{"formula": "Y3BiAs", "sg": "Pnma", "xc": "r²SCAN+rVV10", "volume [Å³ per atom]": 27.5}
{"formula": "krautite (MnHAsO4·H2O)", "xc": "r²SCAN+U+rVV10", "volume [Å³ per atom]": 10.5}
{"formula": "K3AgMnCl6", "sg": "R-3c", "xc": "r²SCAN+U+rVV10", "volume [Å³ per atom]": 25.5}
{"formula": "UEuTe4", "sg": "Imm2, no. 44", "xc": "r²SCAN+rVV10", "volume [Å³ per atom]": 31.6}
{"formula": "Ga4Ir2NiCa", "sg": "R-3m, no. 166", "xc": "r2SCAN meta-GGA", "volume [Å³ per atom]": 16.6}
{"formula": "RhRu2O6", "sg": "P321", "xc": "r2SCAN meta-GGA", "volume [Å³ per atom]": 10.3}
{"formula": "Sn3Cu2La3", "sg": "Cmcm, no. 63", "xc": "r2SCAN meta-GGA", "volume [Å³ per atom]": 26.0}
{"formula": "Zn2Cr3N", "sg": "P4132, no. 213", "xc": "r2SCAN meta-GGA", "volume [Å³ per atom]": 12.0}
{"formula": "Ga6In2Mg", "sg": "P6/mmm, no. 191", "xc": "r2SCAN meta-GGA", "volume [Å³ per atom]": 20.5}
{"formula": "TaCuO3", "sg": "Pnma, no. 62", "xc": "r2SCAN meta-GGA", "volume [Å³ per atom]": 11.2}
{"formula": "Li2MnCrP2O8", "sg": "P21/m, no. 11", "xc": "r²SCAN+U", "volume [Å³ per atom]": 10.7}
{"formula": "RuPtSr2O6", "sg": "C2/m, no. 12", "xc": "r2SCAN meta-GGA", "volume [Å³ per atom]": 13.5}
{"formula": "ZnNi2", "sg": "P-3m1, no. 164", "xc": "r2SCAN meta-GGA", "volume [Å³ per atom]": 11.2}
{"formula": "IrRuF6", "sg": "R-3, no. 148", "xc": "r2SCAN meta-GGA", "volume [Å³ per atom]": 12.2}
{"formula": "Zn4AgFe", "sg": "P4/mmm, no. 123", "xc": "r2SCAN meta-GGA", "volume [Å³ per atom]": 14.1}
{"formula": "Ni2MgO4", "sg": "Pnma, no. 62", "xc": "r²SCAN+U", "volume [Å³ per atom]": 8.9}
{"formula": "Ga3In2Mg8", "sg": "Cmmm, no. 65", "xc": "r2SCAN meta-GGA", "volume [Å³ per atom]": 22.9}
{"formula": "La5P4S", "sg": "I4/mmm, no. 139", "xc": "r²SCAN+rVV10", "volume [Å³ per atom]": 27.2}
{"formula": "Sr3EuRhO6", "sg": "R-3c", "xc": "r2SCAN meta-GGA", "volume [Å³ per atom]": 14.4}
{"formula": "Al4Pd5Hf", "sg": "P4/mmm, no. 123", "xc": "r2SCAN meta-GGA", "volume [Å³ per atom]": 14.9}
{"formula": "V2O5", "sg": "C2/m, no. 12", "xc": "r²SCAN+rVV10", "volume [Å³ per atom]": 12.3, "measured": "volume = 12.42 Å³/atom (diffraction)"}
{"formula": "C14H10N2O5", "sg": "P21, no. 4", "xc": "r²SCAN+rVV10", "volume [Å³ per atom]": 9.4}
{"formula": "La5Ru2Pd", "sg": "I4/mcm", "xc": "r2SCAN meta-GGA", "volume [Å³ per atom]": 27.0}
{"formula": "Pt7Rh2La3", "sg": "R-3m, no. 166", "xc": "r2SCAN meta-GGA", "volume [Å³ per atom]": 19.0}